Computed values

Calculations on CsCl-type ScPt with MACE-MPA-0 (machine-learned potential) yield an energy of formation of -1.23 eV/atom. Experimentally, ScPt (Pm-3m) has a formation enthalpy of -209.6 kJ/mol.
With DFT (PBEsol), we obtain for MgCu₂S₂ (#139) an energy of formation of -0.44 eV/atom.
With DFT (PBE), we obtain for hexagonal rhenium diboride an energy of formation of -0.43 eV/atom.
Calculations on tantalum phosphide (#187) with rev-vdW-DF2 yield an energy of formation of -0.96 eV/atom.